Calculated properties

C12H24N2S2 (P-1) by HISS (remark: doubtful) -> hole mass (harmonic mean over directions) 6.449 m_e
α-PbO2-type SnO2 (Pbcn), -4.5% biaxial strain in the (100) plane, other dimensions held by SOGGA -> hole mass (harmonic mean over directions) 1.490 m_e, median energy of the optical transitions 9.471 eV, energy relative to the unstrained cell 64.65 meV/atom, mean in-plane stress, positive in tension -20.15 GPa
rhombohedral MoS2, +4.5% shear strain between [11-20] and [0001] by TASK -> hole mass (harmonic mean over directions) 0.733 m_e [measured: unstrained MoS2 (2H, P63/mmc): hole mass = 0.8 m_e (in the basal plane, 20 K, ARPES)]
CdAuF5 (P-1), -0.75% biaxial strain in the (001) plane by DFT-HSE06 (remark: doubtful) -> hole mass (harmonic mean over directions) 2.020 m_e
Al5N3As2 (C2) by DFT-PBEsol (remark: doubtful) -> hole mass (harmonic mean over directions) 1.098 m_e
Li3WO3H3 (R3) by LDA+U (remark: doubtful) -> hole mass (harmonic mean over directions) 3.281 m_e
C10Br8 (P21/c) by DFT (LDA) -> hole mass (harmonic mean over directions) 1.659 m_e
MgPdO3 (P63/mmc) by DFT-r2SCAN -> hole mass (harmonic mean over directions) 2.142 m_e
Al4ZrGeS10 (Amm2), +1% biaxial strain in the (100) plane by DFT-r2SCAN -> hole mass (harmonic mean over directions) 0.551 m_e, energy relative to the unstrained cell 1.576 meV/atom, mean in-plane stress, positive in tension 1.256 GPa
InGa6Sb7 (R3) by DFT-r2SCAN -> hole mass (harmonic mean over directions) 0.049 m_e
Ba4SbTe2Cl (I4/mmm) by DFT-PBEsol -> hole mass (harmonic mean over directions) 0.292 m_e, shear modulus (Hill average) 16.69 GPa, Young's modulus (Hill average) 41.95 GPa, elastic constant C11 75.97 GPa, elastic constant C12 7.77 GPa
BiTaO4 (I41/amd) by DFT (LDA) -> hole mass (harmonic mean over directions) 0.780 m_e
C10F8 (P21/c) by rVV10 (remark: doubtful) -> hole mass (harmonic mean over directions) 6.538 m_e
CaS2C2O6F6 (R-3), +1.2% biaxial strain in the (0001) plane by rev-vdW-DF2 (remark: doubtful) -> hole mass (harmonic mean over directions) 5.613 m_e
LiNbO3-type ZnSnO3, +0.75% biaxial strain in the (11-20) plane by PBEsol+D3(BJ) (remark: doubtful) -> hole mass (harmonic mean over directions) 2.589 m_e
Cu4ZnCdSi2S4Se4 (P1) by DFT-PBEsol -> hole mass (harmonic mean over directions) 0.349 m_e
C9H3Cl2NO2S (C2/c) by HSE06+D3 (remark: doubtful) -> hole mass (harmonic mean over directions) 8.269 m_e
Ga2Si2O7 (C2/m), -2.4% uniaxial strain along [001] by DFT (LDA) -> hole mass (harmonic mean over directions) 1.502 m_e
ScInS3 (P2/m) by BLYP (remark: doubtful) -> hole mass (harmonic mean over directions) 1.226 m_e
C19H14F6N2 (P-1), at 1 GPa by MGGAC (remark: doubtful) -> hole mass (harmonic mean over directions) 4.352 m_e
B8P6SbAs (Amm2), -3.6% uniaxial strain along [001], other dimensions held by GLLB-SC -> hole mass (harmonic mean over directions) 0.355 m_e
NiAs-type MgTe, +4.5% biaxial strain in the (0001) plane by LDA (VWN) -> hole mass (harmonic mean over directions) 0.198 m_e
PbCd3SeTe3 (R3m) by BLYP -> hole mass (harmonic mean over directions) 1.702 m_e
Hf2N2Se (P63/mmc), -1.6% biaxial strain in the (0001) plane by DFT-r2SCAN -> hole mass (harmonic mean over directions) 0.405 m_e, energy relative to the unstrained cell 9.483 meV/atom, mean in-plane stress, positive in tension -6.436 GPa